Computed values

We ran PBE on Mg6S7Zn (space group R-3m) ((0001) biaxial strain, ε∥ = -2.25%, ε⊥ = 0) and found that its calculated smallest direct gap is 2.291 eV.
We ran vdW-DF-C09 on hexagonal BN (-1% axial strain in the [1-100] direction) and found that its calculated smallest direct gap is 3.154 eV. When BN (hexagonal (layered), P63/mmc) is measured, the smallest direct gap is 6.42 eV (film, 300 K, photocurrent excitation spectroscopy).
When Ga2Se4Zn (space group Ama2) ((001) in-plane biaxial strain of -0.5%) is calculated with HSE06@PBE, the calculated smallest direct gap is 1.753 eV. In the lab, unstrained Ga2Se4Zn (defective stannite, I-42m) shows a band gap of 2.44 eV (single crystal, 0 K, temperature-dependent optical absorption).
When HfO4Zr (space group P-4m2) (cell parameters taken from HfTiO4) is calculated with HSE06, the calculated smallest direct gap is 6.267 eV.
When CaF6Sr2 (space group Immm) (under an applied pressure of 15 GPa) is calculated with HSE06, the calculated smallest direct gap is 10.14 eV.
We ran HSE06@PBE on CsPt2Se3 (space group R-3m) and found that its calculated smallest direct gap is 1.777 eV.
We ran r²SCAN on WMoS4 (space group R3m) (+2.25% biaxial strain in the (0001) plane, other dimensions held) and found that its calculated smallest direct gap is 1.421 eV. Experimentally, unstrained WMoS4 (alloy, P63/mmc) has a smallest direct gap of 1.92 eV (80 K, reflectance).
When defect chalcopyrite Al2HgS4 (under an applied pressure of 2 GPa) is calculated with PBEsol, the calculated smallest direct gap is 2.260 eV.
We ran PBE on AlBN2 (space group P3m1) (-3% uniaxial strain along [11-20], other dimensions held) and found that its calculated smallest direct gap is 5.013 eV.
We ran PBE on KLaHf2O6 (space group Fm-3m) (at 8 GPa) and found that its calculated smallest direct gap is 2.971 eV.
We ran r²SCAN on GeSi (space group Pmma) and found that its calculated smallest direct gap is 0.799 eV.
We ran GLLB-SC on CdZn3O4 (space group P-43m) and found that its calculated smallest direct gap is 1.667 eV. In experiments on CdZn3O4 (alloy, P63mc), the band gap is 2.46 eV (film, near-band-edge luminescence).
When Br4CuGa (space group P2/m) is calculated with PBEsol+D3(BJ), the calculated smallest direct gap is 0.341 eV.
We ran PBE0 on wurtzite MgTe and found that its calculated smallest direct gap is 3.814 eV. In the lab, MgTe (P63mc) shows a band gap of 3.49 eV (β, wurtzite, direct).
We ran GW (G0W0@PBE) on SnGeSi6 (space group P-42m) (at 1 GPa) and found that its calculated smallest direct gap is 0.534 eV.
We ran PBEsol on Al2As5In3 (space group Cm) ((001) in-plane biaxial strain of -1.5%) and found that its calculated smallest direct gap is 0.443 eV.
We ran GLLB-SC on Br2CdHgI2 (space group P-4m2) (+1% axial strain in the [110] direction) and found that its calculated smallest direct gap is 2.220 eV.
We ran GFN1-xTB (tight binding) on 39R-SiC (space group R3m) (+2.25% uniaxial strain along [0001]) and found that its calculated smallest direct gap is 2.928 eV. When unstrained SiC (3C, F-43m) is measured, the smallest direct gap is 6.0 eV (298 K).
When CsKPdF6 (space group F-43m) is calculated with SCAN, the calculated smallest direct gap is 2.926 eV.
When BiPS4 (space group I-4) is calculated with LDA, the calculated smallest direct gap is 1.191 eV.
We ran PBE0 on InN and found that its calculated smallest direct gap is 1.229 eV. In experiments on it, the band gap is 0.7 eV (300 K, direct).
When AlBiGa2O6 (space group Cm) is calculated with HSE06, the calculated smallest direct gap is 3.679 eV.
When CuInS2 (space group P63/mmc) is calculated with HSE06, the calculated smallest direct gap is 2.126 eV. Measurements on CuInS2 (I-42d) find a band gap of 1.5 eV (optical absorption and thermoreflectance).
We ran r2SCAN0 on O4TaY (space group P-4m2) (under an applied pressure of 3 GPa) and found that its calculated smallest direct gap is 5.424 eV. When O4TaY (C2/c) at ambient pressure is measured, the band gap is 5.0 eV (transmittance).
We ran PBE0 on HfO6Pb2Ti (space group P4/mmm) and found that its calculated smallest direct gap is 3.558 eV.
When alpha-PbO (space group P4/nmm) is calculated with r²SCAN, the calculated smallest direct gap is 2.705 eV. Experiment gives it a smallest direct gap of 2.84 eV (300 K, optical absorption).
When SSe7W4 (space group P3m1) (-3% axial strain in the [11-20] direction) is calculated with LAK, the calculated smallest direct gap is 1.381 eV.
We ran AM05 on Al4AsP3 (space group P-4m2) ((001) in-plane biaxial strain of +2.25%) and found that its calculated smallest direct gap is 1.293 eV.
We ran r²SCAN on LiO3Ta (space group Cmcm) and found that its calculated smallest direct gap is 4.376 eV. As measured, LiO3Ta (R3c) has a smallest direct gap of 4.9 eV (298 K).
We ran LDA on NiSi3P4 (space group I-42m) and found that its calculated smallest direct gap is 0.479 eV.
When GeO8Zr3 (space group I-42m) ((001) biaxial strain, ε∥ = +2.4%, ε⊥ = 0) is calculated with LDA, the calculated smallest direct gap is 3.950 eV.
We ran PBE0 on GaS (space group P-6m2) (+3% biaxial strain in the (0001) plane, other dimensions held) and found that its calculated smallest direct gap is 2.512 eV. Measurements on unstrained GaS (P63/mmc) find a smallest direct gap of 2.92 eV (modulated reflectance at room temperature).